As measured, unstrained SiO2 (P42/mnm) has an optical gap of 8.75 eV (single crystal, 290 K, optical absorption threshold). Within HSE06@PBE, orthorhombic SiO₂ [Ima2] (uniaxial strain ε = +2% along [100]) is found to have a calculated E_g (direct) of 7.718 eV. Within WC, hexagonal Ca₇La [P-6m2] ((0001) in-plane biaxial strain of -1%) is found to have an atomic volume of 38.3 Å^3/atom. orthorhombic MgSO₄ [Cmcm] (+5.4% shear, axes [010] and [100]) was studied in GGA-PBE, where its strain energy per atom equals 4.426 meV atom⁻¹ and its τ equals 2.272 GPa. Within GGA-PBEsol, Ge2SeTe [P3m1] (+1.5% uniaxial strain along [11-20]) is found to have a lattice parameter along the a axis of 4.046 Å, a lattice parameter c of 20.15 Å, a ρ of 6.081 g cm⁻³, a mean NN distance of 2.729 Å, a shortest Te–neighbor distance in the first coordination shell of 2.798 Å and a largest Te–ligand distance in the first coordination shell of 3.113 Å.